Simulation summary

With DFT-PBE, we obtain for the (110) surface plane of Al3NiPtCo (C2/m) (9.7 Å thick) a magnetic moment of 0.00 Bohr magnetons per atom.
Calculations on L12 Pt3Ag (Pm-3m) with DFT-PBEsol yield a ΔE_f of 0.04 eV per atom.
With EAM (force field), we obtain for Al3Co (Pm-3m) a VRH shear modulus G of 33.49 GPa, a VRH-averaged elastic modulus E of 88.07 GPa, a Γ-point frequency of the computational cell's topmost phonon branch of 371.7 cm⁻¹, a mixing energy relative to Al and Co in the Fm-3m structure of -0.348 meV atom⁻¹, a ν (Hill average) of 0.315 and an isotropic aggregate V_P of 5.539 km s⁻¹.
Calculations on a F_O center (2-fold site) in V4SrCs2O12 (P4/mmm) (dopant: F, 8.33%) with DFT-PBEsol yield a total spin magnetic moment of the cell of 1 μB and a maximum site-projected spin moment of 0.366 μB.
Calculations on alpha-cristobalite-like CO2 (P4_12_12) with HSE06@PBE yield a theoretical direct band gap of 9.195 eV.
Calculations on a neutral V_Se center (next to 3 Bi and 3 Sb) in a sheet of ordered BiSbSe1.5Te1.5 (20-atom host supercell) with HSE06@PBE yield an EA of 4.53 eV.
Calculations on the (10-10) surface of CsCdBr3 (P63/mmc) (13.2 Å film) with DFT-r2SCAN yield an E_surf of 0.10 J/m^2.
As measured, InTe (P63/mmc) has a band gap of 1.8 eV (film, 2 layers, scanning tunnelling spectroscopy). With DFT-HSE06, we obtain for a 2D sheet of InTe (P6_3/mmc) (layer count 2) a theoretical E_g of 1.57 eV.
With GFN1-xTB (tight binding), we obtain for a 2D sheet of B6P5N (remark: doubtful: the cell and its end members may not have kept one structure) a mixing energy relative to isostructural BN and BP sheets of 134.7 meV atom⁻¹.
With PET-OMAD-S (machine-learned potential), we obtain for the (11-20) surface plane of LuScSbBi (R3m) (4.3 Å thick) an E_surf of 0.78 J/m^2.
With PBE+D3(BJ), we obtain for a Ga_Ge center (site 2 of 4) in Si2GeN4 (P1) (substituted fraction x = 1/4) (remark: doubtful: the moment doesn't fit the electron count, so bands are partly filled on this k-mesh) a total spin magnetic moment of the cell of 0.509 μB and a maximum site-projected spin moment of 0.197 μB.
Calculations on Ga3Al2P2As3 (R3m) with PBE+D3 (remark: doubtful: it includes the strain energy of another functional's geometry) yield a ΔE_f of -0.48 eV per atom.